Simulation summary

Formula	Symmetry	Case	Method	Remark	Result	experimental value
ferroelectric lithium niobate	-	(0001)-plane biaxial strain: +1.5%	MACE-MPA-0 (machine-learned potential)	-	energy relative to the unstrained cell 3.056 meV/atom; mean in-plane stress, positive in tension 2.854 GPa	-
Pt2Mo-type VNi2	Immm	-1% uniaxial strain along [100]	MEAM (force field)	doubtful: it relaxed to a cell whose proportions differ from the given one's by over 8%	volume 12.1 Å³ per atom	unstrained VNi2 (Immm): volume 11.57 Å³/atom (diffraction)